## CuAu-ordered InCuS2 (space group P-4m2)
HSE06 results
calculated smallest direct gap: 1.211 eV
expt.: InCuS2 (chalcopyrite, I-42d): band gap 1.53 eV (single crystal, 300 K, spectroscopic ellipsometry)

## tetragonal SnCs2ClBr5 (space group I4mm), in the Cs2GeClBr5 lattice
HSE06 results
calculated smallest direct gap: 2.711 eV

## rhombohedral Cd5Se3Te2 (space group R3m), under uniaxial strain of +1.5% in the [0001] direction, other dimensions fixed
PBEsol results
remark: doubtful: the gap is so narrow that the bands may be crossed or inverted
calculated smallest direct gap: 0.032 eV
expt.: CdSe0.6Te0.4 (hexagonal, P63mc): band gap 1.55 eV (film, optical absorption)

## monoclinic ScAcNa2Se4 (space group P2/m)
mTASK results
calculated smallest direct gap: 3.040 eV